{"compound": "Si7C", "space_group": "Amm2", "system": "-2% equibiaxial strain in (010)", "method": "PBEsol", "maximum distance from Si to its first-shell neighbors [Å]": 2.371, "lattice strain perpendicular to the (010) planes [%]": 1.383}
{"compound": "Al3Cu", "space_group": "P2/c", "method": "HSE06", "remark": "doubtful: the k-mesh, or the interpolation on it, may be too coarse", "DOS near EF (about ±0.2 eV) [states/eV per atom]": 0.351}
{"compound": "iridium dioxide", "space_group": "P42/mnm", "system": "uniaxial strain ε = +2% along [100]", "method": "r2SCAN", "lowest ω_opt(Γ) (< 0 if imaginary) [cm-1]": 181.5}
{"compound": "AgAu3", "space_group": "P-6m2", "method": "RPA@r2SCAN", "formation energy per atom [eV atom⁻¹]": -0.02}
{"compound": "diarsenic trioxide", "space_group": "P31c", "system": "pressure: 5 GPa", "method": "PBEsol", "cell volume per atom [Å3/atom]": 12.3, "expt.": "As2O3 (P21/c) at ambient pressure: volume 16.56 Å³/atom (diffraction)"}
{"compound": "ZnAgKSeS", "space_group": "P-1", "method": "r2SCAN", "theoretical band gap [eV]": 2.01}
{"compound": "NiIrYP2", "space_group": "I-4m2", "method": "MACE-MPA-0 (machine-learned potential)", "compression modulus [GPa]": 137}
{"compound": "MoW4Ta", "space_group": "P-3m1", "method": "HISS", "cell volume per atom [Å3/atom]": 15.9}
{"compound": "ordered In0.2Al0.8Sb", "space_group": "I-4", "method": "HISS+SOC", "remark": "without LO-TO splitting", "highest phonon wavenumber at q = 0 (without LO–TO splitting) [cm-1]": 323}
{"compound": "ordered Ba0.75Ca0.25Te", "space_group": "Cmmm", "method": "r2SCAN", "cell volume per atom [Å3/atom]": 41.2}
{"compound": "Ga2ZrHf5N2", "space_group": "Amm2", "system": "at the lattice parameters of ZrV5Ga2N2", "method": "PET-MAD-S 1.6 (machine-learned potential)", "lowest ω_opt(Γ) (< 0 if imaginary) [cm-1]": 96.13}
{"compound": "Al4HgAs4Se", "space_group": "R3m", "system": "at the lattice parameters of HgGa4As4Se", "method": "PBEsol", "theoretical minimum vertical band gap [eV]": 1.014}
{"compound": "Tl2MgSeSTe2", "space_group": "P1", "method": "r2SCAN", "CBM effective mass [m₀]": 0.14}
{"compound": "W4SeS3Te4", "space_group": "Cm", "method": "HSE06+D3(BJ)", "reciprocal of the direction-averaged inverse hole effective mass [m₀]": 1.077, "polycrystalline shear modulus in the Voigt-Reuss-Hill approximation [GPa]": 44.08, "E_VRH [GPa]": 107.2, "ω_max(Γ) of the simulation cell [cm-1]": 409.7, "ΔH_mix relative to WSeTe (Pm) and WSTe (Pm) [meV atom⁻¹]": 3.419, "Voigt-Reuss-Hill Poisson ratio ν_VRH": 0.216}
{"compound": "AlB2-type zirconium diboride", "system": "biaxially strained by +1% in the (10-10) plane, cell otherwise fixed", "method": "r2SCAN", "mean distance to the closest neighbouring atom [Å]": 2.071, "shortest center-to-vertex distance in the Zr coordination polyhedron [Å]": 2.562, "maximum distance from Zr to its first-shell neighbors [Å]": 2.571}
{"compound": "NbZr2SiC4", "space_group": "P3m1", "method": "r2SCAN+D3(BJ)", "formation energy per atom [eV atom⁻¹]": -0.16}